First-principles data

formula  space group  system  theory  volume per atom [Å^3/atom]  measured
Ca2H2BrI  P4mm  -  PET-MAD-S 1.6+D3(BJ) (machine-learned potential)  21.0  -
BaSrGa2Sn2  P4mm  -  PBEsol  29.6  -
Mg2ScWS3O3  P1  -  PBEsol  15.6  -
WTiAl10  P312  -  WC  15.6  -
BaCu2GeS3Se  P1  -2% biaxial strain in the (100) plane  r2SCAN+D3(BJ)  22.1  -
rhombohedral KNbO3  -  +1% biaxial strain in the (11-20) plane  PET-OMat-S (machine-learned potential)  13.9  unstrained KNbO3 (P4mm): volume 12.98 Å³/atom (diffraction)
WSe3  Im-3  -  HISS  21.9  -
B3PAsSb  Cm  -  r2SCAN  14.3  -
Rh4Sn3Pb5  P-43m  -  rMS-RPBEl  23.2  -
RbNa2TaSe4  I-42m  at 2 GPa  PBEsol  28.3  -
TiRuAl4  Amm2  -  PBEsol  14.8  -
Ir2MgGa  Fm-3m  -  rSCAN  14.1  -